DFT results

Calculations on rutile vanadium(IV) oxide in P4₂/mnm ((001)-plane biaxial strain: +2.4%, cell clamped out of plane) with WC yield a magnetization M of 0.33 μB/atom.
With PBEsol, we obtain for orthorhombic FeNbO₄ (ferric niobate) in Cmmm ((001)-plane biaxial strain: +2%, cell clamped out of plane) (remark: not the ground state) a magnetization M of 0.82 μB/atom.
With SCAN, we obtain for rhombohedral MgNiFe₄O₈ in R3m a magnetization M of 0.86 μB/atom. When MgNiFe4O8 (alloy, Fd-3m) is measured, the saturation moment per atom is 0.2132 μB (nanostructure, 5 K, SQUID saturation magnetization).
With WC, we obtain for WNi2Al in Fm-3m (on the lattice of TiNi2Al) a magnetization M of 0.00 μB/atom.
With PBEsol, we obtain for rhombohedral Li₂MnV₃O₈ in R3m a magnetization M of 0.57 μB/atom.
With PBEsol, we obtain for Co2Au3 in R-3m (on the lattice of Co2Cu3) a magnetization M of 0.63 μB/atom.
With PBE, we obtain for orthorhombic AlCoPtNi in Pmmm (+2% [001] uniaxial strain, lateral dimensions fixed) a magnetization M of 0.47 μB/atom.
With PBE+U, we obtain for cubic CaCoO₃ (remark: doubtful) a magnetization M of 0.52 μB/atom.
Calculations on V3MoO6 in R3 with PBE (remark: doubtful) yield a magnetization M of 0.30 μB/atom.
With LDA, we obtain for tetragonal HfNi₁₂Ga₃ in P4/mmm (remark: doubtful) a magnetization M of 0.00 μB/atom.
With PBE, we obtain for monoclinic CaMnO₂ in C2/m (biaxial ε∥ = -2.4%, (001) plane) a magnetization M of 0.00 μB/atom.
Calculations on tetragonal Ru₂Co₂Cu₃Al₇ in P4mm (biaxial ε∥ = +0.8%, (001) plane) with PBE yield a magnetization M of 0.02 μB/atom.